formula  space group  functional  a-axis length [Å]  unit cell dimension b [Å]  density [g/cc]  average distance from each atom to its closest neighbor [Å]  shortest bond length from H to its first coordination sphere [Å]  distance from H to its farthest first-shell neighbor [Å]  observed
C6H9FO4  No. 19  r²SCAN+D3(BJ)  7.302  8.167  1.585  1.126  0.980  1.095  a = 7.357, b = 8.286, c = 11.789 Å (150 K, diffraction, on the paper's own axes)